Task: estimate the r2SCAN+rVV10 result for hexagonal Mn3Sn [P6_3/mmc, #194].
Answer: volume 16 Å³ per atom
As measured, it has a volume of 15.77 Å³/atom (diffraction).

Q: What does HSE06 hybrid DFT give for SrCuSn [P6_3/mmc, #194]?
A: The volume is 28 Å³ per atom.

Q: What does DFT (PBEsol) give for SrCaPd2CuGe3 [P1, #1] (uniaxially strained by -1% along [001])?
A: The volume is 20 Å³ per atom.

Task: estimate the DFT-LDA result for SiTe3 [P4/mmm, #123].
Answer: volume 27 Å³ per atom

Task: estimate the r2SCAN meta-GGA result for Ti2NbB4 [Immm, #71].
Answer: volume 10 Å³ per atom

Task: estimate the DFT (PBEsol) result for La2AuAgSi2 [P-6m2, #187].
Answer: volume 23 Å³ per atom

Q: What does PBEsol+D3 give for BaSrTl2I6 [R3, #146] (remark: doubtful: it relaxed to a cell whose proportions differ from the given one's by over 8%)?
A: The volume is 45 Å³ per atom.

Q: What does HSE06+D3 give for ScSeCl [Pmmn, #59]?
A: The volume is 25 Å³ per atom.

Task: estimate the DFT (PBEsol) result for Ba4GaTaO8 [Cmmm, #65].
Answer: volume 15 Å³ per atom

Q: What does r2SCAN meta-GGA give for Mg3Pd4Cd2 [P-3m1, #164]?
A: The volume is 17 Å³ per atom.

Q: What does MACE-MPA-0 (machine-learned potential) give for CuCrO2 [P63/mmc] (-0.75% biaxial strain in the (0001) plane)?
A: The volume is 11 Å³ per atom.
In experiments on unstrained CuCrO2 (P63/mmc), the volume is 10.92 Å³/atom (diffraction).

Q: What does r2SCAN meta-GGA give for Ba2HgSbBi [Cmc2_1, #36] (-0.75% equibiaxial strain in (001))?
A: The volume is 39 Å³ per atom.

Task: estimate the rMS-RPBEl result for W2TiTa2C5 [R3m, #160].
Answer: volume 11 Å³ per atom

Task: estimate the PET-OMat-S (machine-learned potential) result for GdCuSTe [R-3m].
Answer: volume 24 Å³ per atom

Q: What does MACE-MPA-0 (machine-learned potential) give for MgZn2SSe2 [Imm2, #44]?
A: The volume is 24 Å³ per atom.

Task: estimate the r2SCAN meta-GGA result for ZrCo2Al [Fm-3m, #225].
Answer: volume 14 Å³ per atom

Task: estimate the MACE-MPA-0 (machine-learned potential) result for Ba2TaO4 [I4/mmm, #139] (uniaxially strained by -0.8% along [001]).
Answer: volume 17 Å³ per atom

Task: estimate the DFT (PBEsol) result for Ni3FeS4 [I-42m, #121].
Answer: volume 15 Å³ per atom

Q: What does r2SCAN+SOC give for B2AsBi [R3m, #160]?
A: The volume is 17 Å³ per atom.

Q: What does PET-MAD-S 1.6 (machine-learned potential) give for ilmenite MgSnO3?
A: The volume is 11 Å³ per atom.

Task: estimate the r2SCAN+rVV10 result for CoAsO4 [C2/m, #12].
Answer: volume 10 Å³ per atom

Task: estimate the optB88-vdW result for delta′-NbN.
Answer: volume 11 Å³ per atom
When NbN (P63/mmc) is measured, the volume is 10.55 Å³/atom (diffraction).

Task: estimate the rev-vdW-DF2 result for Ba3Ag2P4 [C2/m, #12].
Answer: volume 26 Å³ per atom

Q: What does r2SCAN meta-GGA give for FeSeO [P2_1/c, #14] (-1.2% equibiaxial strain in (100))?
A: The volume is 12 Å³ per atom.